DFT results

formula, symmetry, case, theory, remark, result, observed
Ga1 N5 Sc2 Y2, "R3m, rhombohedral", -, PET-OMat-S (machine-learned potential), -, lowest optical-branch frequency at the BZ center (negative for an imaginary mode) 61.75 1/cm, -
Co2 O4 Si1, "I-42m, tetragonal", -, GGA-PBE, -, magnetic moment per atom 0.9 μB per atom, -
Ag1 Ta1, "Cmmm, orthorhombic", -, GGA-PBE, without LO-TO splitting, highest optical phonon frequency at Γ 157 1/cm, -
Cd2 Se1 Te1, "R3m, rhombohedral", biaxially strained by -2% in the (0001) plane, GGA-PBE, -, unit cell dimension a 4.442 Å; lattice parameter c 22.56 Å; crystal density 5.575 g/cm^3; average distance from each atom to its closest neighbor 2.713 Å; shortest Te nearest-neighbour distance 2.803 Å; largest Te–ligand distance in the first coordination shell 2.855 Å, -
dhcp Al, -, -, PET-OMAD-S (machine-learned potential), without LO-TO splitting, highest optical phonon frequency at Γ 315 1/cm, -
Al3 In1 O6, "R3, rhombohedral", +2.4% biaxial (0001) strain at constant perpendicular cell length, GGA-PBEsol, -, mean in-plane stress σ_∥ (positive = tensile) 12.28 GPa, -
Hf1 O4 Zr1, "P2_1, monoclinic", -, LDA, -, formation energy per atom -4.0 eV per atom, -
olivine LiMnPO4, -, uniaxial strain ∥ [001]: -3%, GGA-PBEsol, not the ground state, magnetic moment per atom 0.7 μB per atom, -
Fe3 Li2 O8 Sb1, "Cc, monoclinic", -, r²SCAN, -, largest on-site spin moment 4.110 Bohr magnetons, -
double perovskite Cs2AgInBr6, "Fm-3m, cubic", -, GGA-PBE, doubtful: the gap is so narrow that the bands may be inverted, electron effective mass m* 0.17 mₑ, -
C2 Si1 Zr1, "P3m1, trigonal", biaxially strained by -0.8% in the (0001) plane, GGA-PBEsol, -, calculated band gap 0.8 eV, -
N8 Nb7 Zr1, "Pmmm, orthorhombic", -, GGA-PBE, doubtful: it includes the strain energy of another functional's geometry, formation energy per atom -1.3 eV per atom, -
Mo1 S4 W1, "R3m, rhombohedral", -, r²SCAN, -, harmonic mean of the directional hole effective masses 0.630 mₑ, -
cubic BP, -, -, HSE, -, calculated lowest direct bandgap 4.371 eV, "BP (F-43m): smallest direct gap = 4.25 eV (film, photo- and electroreflectance)"
Si2GeO6, C222, "+2% biaxial strain in the (001) plane, other dimensions held", PBE+D3(BJ), doubtful, harmonic mean of the directional hole effective masses 2.708 mₑ, -
glaserite-type K3NaSe2O8, "P-3m1, trigonal", uniaxial strain ∥ [1-100]: -1.5%, r²SCAN, -, calculated lowest direct bandgap 4.716 eV, -